Computed values

PBEsol predicts that a neutral Mg vacancy (site 1 of 3) in CaMg5P4 (space group P-3m1) (40-atom cell, from the pure elements) has a defect formation energy of 3.44 eV.
Stillinger-Weber (force field) predicts that Hg₂Zn₃Te₅ (space group I4̄m2, No. 119) has a bulk modulus of 48 GPa.
LDA predicts that a nitrogen-for-carbon substitution (site 6 of 8) in Si₃C₄ (space group Imm2, No. 44) (6.25% N) has a density of states within about 0.4 eV of the Fermi level of 0.101 states/eV per atom.
r2SCAN predicts that the (100) Au₄Ag₅In surface (space group C2/m, No. 12) (14.5 Å film) has a theoretical band gap of 0.00 eV.
SG4 gives Si substituting for Ge in SrLaAuGe (space group F-43m) (1 in 8) a density of states within about 0.4 eV of the Fermi level of 0.348 states/eV per atom.
r2SCAN predicts that a tantalum-for-cobalt substitution in B2 CoGa (1 in 16) (remark: doubtful) has a lattice constant a of 2.887 Å and a mean distance from the doped site to its 8 nearest neighbours of 2.637 Å.
HSE06 gives AgCu₃Al₆ (space group P3m1, No. 156) a density of states within about 0.4 eV of the Fermi level of 0.227 states/eV per atom.
rVV10 predicts that HfTiBr₆ (space group P3̄1m, No. 162) has a density of states within about 0.4 eV of the Fermi level of 0.482 states/eV per atom, a spin polarisation near the Fermi level of 58.30 % and a largest spin moment on one atom of 0.621 μB.
HSE06 gives V substituting for Nb in Nb6RhAu (space group Pm-3) (1 in 24) a substitution energy of 0.25 eV.
PBEsol gives Mn₃ReO₆ (space group P2₁/c, No. 14) (remark: not the ground state; doubtful; without LO-TO splitting) a top optical phonon of 602 cm-1.
PBEsol predicts that the (0001) CaIrO₃ surface (space group R3̄, No. 148) (9.7 Å film) (remark: doubtful: the gap is so narrow that the bands may be crossed or inverted) has a theoretical band gap of 0.02 eV. In the lab, bulk CaIrO3 (post-perovskite, Cmcm) shows a band gap of 0.34 eV (resistivity).
LAK predicts that the (001) BaSn₂O₃ surface (space group Imma, No. 74) (10.3 Å film) (remark: doubtful: it includes the strain energy of another functional's geometry) has a surface energy of 0.27 J/m2.
r2SCAN+rVV10 predicts that a platinum-for-iridium substitution in RhIrB₂O₆ (space group R3̄, No. 148) (1 in 4) has a substitution energy of 1.54 eV.
r2SCAN+SOC gives a scandium-for-titanium substitution in TiCr₂ (space group Fd3̄m, No. 227) (1 in 8) a density of states within about 0.4 eV of the Fermi level of 0.678 states/eV per atom.
PBEsol predicts that the (110) Na₅Cl₄Br surface (space group C2/m, No. 12) (3.8 Å film) has a theoretical smallest direct gap of 4.147 eV.
r2SCAN predicts that the (001) V₈AlGe₂ surface (space group C2/m, No. 12) (11.2 Å film) (remark: doubtful) has a theoretical band gap of 0.00 eV.
SevenNet-l3i5 (machine-learned potential) gives Pd8Ni3Pt (space group P1) a volume of 14.5 Å³/atom.
r2SCAN predicts that a copper-for-gold substitution (next to 7 Al) in CoAu₃Al₆ (space group P3m1, No. 156) (1 in 12) has a lattice constant a of 4.228 Å, a lattice constant c of 10.39 Å, a mean distance from the doped site to its 7 nearest neighbours of 2.533 Å and a change in volume per atom of -1.144 %.
optB88-vdW gives Sr₂TeBr₂ (space group R3̄m, No. 166) a mean electron mass of 0.59 m_e.
HSE06 predicts that the (001) Ti₈Al surface (space group I4/mmm, No. 139) (3.9 Å film) (remark: doubtful: it includes the strain energy of another functional's geometry) has a surface energy of 1.71 J/m2.
TM predicts that Bi substituting for Mo (site 3 of 3) in Mo7CrN8 (space group P3m1) (1 in 14) (remark: doubtful: it includes the strain energy of another functional's geometry) has a substitution energy of 6.16 eV.
HSEsol predicts that the (110) surface of Ba3CuIn (space group C2/m) (8.4 Å film) (remark: doubtful: it includes the strain energy of another functional's geometry) has a surface energy of 0.35 J/m2.
r2SCAN predicts that a lithium-for-zinc substitution in ZrZnInAl (space group Pmmm, No. 47) (1 in 8) has a lattice constant a of 4.139 Å, a lattice constant b of 4.170 Å, a lattice constant c of 4.262 Å, a mean distance from the doped site to its 12 nearest neighbours of 2.957 Å and a change in volume per atom of 0.308 %.
HSE06 gives KNCO (space group R3m) a theoretical band gap of 5.76 eV.